- MnS2, sheet: PBEsol+SOC largest spin moment on one atom 2.917 μB, largest orbital moment on one atom, in size 0.002 μB
- trigonal B2GeLa3Rh9 (space group P-3m1, #164), neutral vacancy on the rhodium sublattice (14-fold site), 30-atom cell: r2SCAN mean outward shift of the defect site's first shell of neighbours -0.145 Å, largest shift of a host atom 0.169 Å
- trigonal Mo3S6Se2Sn (space group P3m1, #156), germanium substituting for tin, 1 in 4: r2SCAN+rVV10 lattice constant a 3.294 Å, lattice constant c 25.29 Å, mean distance from the doped site to its 6 nearest neighbours 2.811 Å, change in volume per atom 0.251 %
- orthorhombic AgC6F5 (space group Cmcm, #63): HSE06+D3 (remark: doubtful: two programs disagree under rVV10) lattice constant a 10.00 Å; vs experimental value: a = 9.87, b = 11.4, c = 5.612 Å (173 K, diffraction, on the paper's own axes)